Calculated properties

[PBEsol] SnSi3 (space group No. 115) (remark: doubtful: the gap is so narrow that the bands may be crossed or inverted): calculated bandgap = 0.10 eV
[HSE03] Ti2ZrBa3O9 (space group No. 123), +3% (100) biaxial strain: calculated bandgap = 2.89 eV
[LDA] SnGeO2, isolated sheet: calculated bandgap = 1.66 eV
[GW (G₀W₀@PBE)] silicon (space group No. 12): calculated bandgap = 0.75 eV; vs observed: Si (diamond-type): band gap 1.1 eV (indirect)
[PBEsol] Bi2BaTe4, isolated sheet: calculated bandgap = 1.10 eV
[HSE06] Al2In2P3Sb (space group No. 6): calculated bandgap = 0.72 eV
[PBE0@PBE] periclase (magnesium oxide), under an applied pressure of 3 GPa: calculated bandgap = 7.50 eV; vs observed: MgO (Fm-3m) at ambient pressure: band gap 7.8 eV (direct)
[HSE06] Pb3ZrS8, isolated sheet, constrained to the ZrSn3S8 lattice: calculated bandgap = 0.66 eV
[HSE06] In3P2As (space group P3m1), -1.5% biaxial strain in the (0001) plane: calculated bandgap = 1.01 eV
[r²SCAN] NiPdCo2 (space group No. 11): calculated bandgap = 0.00 eV
[PBEsol] HgCaOS (space group No. 186): calculated bandgap = 0.75 eV
[PBEsol] silver sulfide bromide (space group No. 146): calculated bandgap = 0.60 eV; vs observed: Ag3SBr (cubic anti-perovskite, Pm-3m): band gap 0.97 eV (film, photothermal deflection spectroscopy)